Computed values

Calculations on orthorhombic MgGeN₂(100) surface (film thickness 13.7 Å) with PBE0@PBE yield a calculated energy gap of 3.42 eV. Experiment gives MgGeN2 (Pna21) a band gap of 4.28 eV (film, optical transmittance). Calculations on Nowotny–Juza LiZnP with HSE06@PBE yield a calculated energy gap of 1.98 eV. In the lab, it shows a band gap of 2.12 eV (95 K).